DFT results

DFT (LDA) run on zinc-blende germanium carbide (F4̄3m) finished: calculated VBM–CBM gap = 1.58 eV
DFT-r2SCAN run on Ge₃Si₂C(010) slab (Cm), thickness t = 7.2 Å finished: electron affinity (EA) = 4.69 eV
DFT-PBEsol run on Sn₂CuAg₅ (Pm), (001) biaxial strain ε∥ = +0.8%, ordered-cell indexing finished: a = 5.074 Å, b-axis lattice constant = 4.722 Å, unit-cell parameter c = 5.869 Å
rev-vdW-DF2 run on SnGeSe₂ (Pmc2₁), atomically thin sheet, thickness of 2 layers finished: mean NN distance = 2.634 Å, thickness between the outermost atoms = 8.452 Å, mean layer spacing = 5.629 Å
DFT-PBE run on germania, (001)-oriented film, approximately 9 Å thick, with Se on the outermost O sites finished: mean NN distance = 1.973 Å, thickness between the outermost atoms = 10.49 Å, minimum distance d_min from a substitution site to any atom in the rest of the slab = 2.347 Å
DFT-PBEsol run on V₃Ga₃N₈ (P6̄), carbon on the nitrogen site (C(N)) (next to 3 V), sublattice concentration 1/16 (remark: doubtful) finished: average DOS within approximately ±0.4 eV of the Fermi level = 0.125 states/eV per atom
optB88-vdW run on zinc-blende gallium(III) arsenide (F4̄3m) finished: vL (polycrystal) = 4.703 km s⁻¹, isotropic aggregate VS = 2.796 km s⁻¹, Debye temperature from elastic constants = 318.7 K; vs experiment: longitudinal speed of sound 5.24 km/s, transverse speed of sound 3.35 km/s (300 K), Debye temperature 350 K
DFT-PBEsol run on GeSe, Tl substituting for Ge in a sheet, 12.5% Tl (remark: doubtful) finished: work function = 4.36 eV
DFT-PBEsol run on HZO(010) slab (Pc), thickness t = 10.5 Å finished: electron affinity (EA) = 3.26 eV
DFT-PBEsol run on Pt₃CaO₄ (Pm3̄n), neutral oxygen monovacancy (V(O)), periodic cell with 32 atoms finished: average DOS within approximately ±0.4 eV of the Fermi level = 0.311 states/eV per atom
DFT-r2SCAN run on zinc(II) oxide(110) slab (F4̄3m), thickness t = 9.7 Å finished: ionisation energy = 6.09 eV; vs experiment: ZnO (P63mc): ionisation energy 7.3 eV (n-type, depends on adsorbed gases)
DFT-r2SCAN run on TiZr₄HfN₆ (Cm), selenium on the nitrogen site (Se(N)) (site 4 of 6), 16.7% Se substitution finished: a = 12.90 Å, b-axis lattice constant = 3.210 Å, unit-cell parameter c = 7.941 Å, mean dopant-site bond length (CN = 6) = 2.565 Å, volume change per atom = 12.02 %
DFT (LDA) run on SnCu₂Ag (P2₁/m), iron on the copper site (Fe(Cu)) (next to 2 Ag, 6 Cu and 4 Sn), 6.25% Fe substitution finished: a = 4.836 Å, b-axis lattice constant = 4.348 Å, unit-cell parameter c = 5.619 Å, mean dopant-site bond length (CN = 12) = 2.698 Å, volume change per atom = -0.233 %
DFT-PBEsol run on RuHfSr₂O₆(100) slab (I4/m), thickness t = 8.4 Å finished: net magnetization = 0.20 Bohr magnetons per atom
HSE06@PBE run on Ge3Si (R-3m), under +1% of biaxial strain in the (0001) plane ({111} on the underlying cubic axes) finished: calculated largest Eg near the Fermi energy = 0.528 eV, calculated gap between the highest occupied and lowest unoccupied levels = 0.528 eV
MACE-MPA-0 (machine-learned potential) run on NbTaNa₂O₆ (P4/m) (remark: doubtful: the cell and its end members may not have kept one structure) finished: mixing enthalpy with respect to P4/mbm NaTaO₃ and P4/mbm NaNbO₃ = -1.342 meV per atom
DFT-PBE run on GaAl2As3, (100) film, about 8 Å thick ({110} on the underlying cubic axes) finished: electron affinity (EA) = 4.10 eV
r²SCAN+D3(BJ) run on MoWS₂Se₂ (Pm), atomically thin sheet, 1L finished: directionally averaged hole effective mass (harmonic mean) = 0.489 m₀
BLYP run on NiCoFe(100) slab (I4mm), thickness t = 3.7 Å finished: work function = 3.71 eV
DFT-PBE run on L10 PdCo finished: average DOS within approximately ±0.4 eV of the Fermi level = 1.197 states/eV per atom, degree of spin polarisation around EF = -76.45 %, largest single-site spin moment (m_max) = 1.879 μB; vs experiment: PdCo (phase not stated): ordered moment 2 μB (for Co, neutron diffraction)
DFT-HSE06 run on GaInPSb (P222₁) (remark: doubtful: the step to a band edge, which was taken from another method's bands, may not hold here) finished: calculated largest Eg near the Fermi energy = 0.309 eV, calculated gap between the highest occupied and lowest unoccupied levels = 0.309 eV
DFT (LDA) run on WTa(110) slab (Pm3̄m), thickness t = 11.5 Å finished: work function = 4.98 eV
rSCAN run on ZrSeTe (R3m), sheet, 3 layers finished: ionisation energy = 5.84 eV
DFT-PBEsol run on TlScS₂(112̄0) slab (P6₃/mmc), thickness t = 9.3 Å finished: surface energy σ = 0.65 J m-2
DFT-PBE run on MoW(010) slab (Cmmm), thickness t = 6.7 Å finished: average DOS within approximately ±0.2 eV of the Fermi level = 0.920 states/eV per atom
DFT-PBEsol run on Mg2SnSiN4 (I-4), Al substituting for Sn, 1 in 4 (remark: doubtful: it includes the strain energy of another functional's geometry) finished: ΔE_sub = -1.19 eV
DFT-r2SCAN run on CuPdSn8 (C222) finished: enthalpy of formation = -0.01 eV/atom
HSE06@PBE run on wurtzite cadmium telluride(101̄0) slab, thickness t = 12.1 Å finished: calculated VBM–CBM gap = 1.82 eV; vs experiment: CdTe (P63mc): band gap 1.47 eV (film, UV-Vis absorption)
GFN1-xTB (tight binding) run on SnSi₉ (Cm) finished: volume = 22.8 Å³ per atom
rev-vdW-DF2 run on carbon (R3̄m) finished: a = 2.466 Å, unit-cell parameter c = 20.35 Å, calculated density = 2.234 g/cm3, mean NN distance = 1.424 Å, mean layer spacing = 3.392 Å; vs experiment: C (phase not stated): density 3.5 g/cm³ (293 K, higher of two allotrope values)
optB88-vdW run on Pt3SSe5 (P3m1), neutral Se-on-S antisite, 36-atom cell, from the pure elements (remark: doubtful: it includes the strain energy of another functional's geometry) finished: ΔEf = 0.35 eV
r²SCAN+rVV10 run on NbTa₂Si₆(001) slab (C222), thickness t = 6.6 Å finished: average DOS within approximately ±0.2 eV of the Fermi level = 0.797 states/eV per atom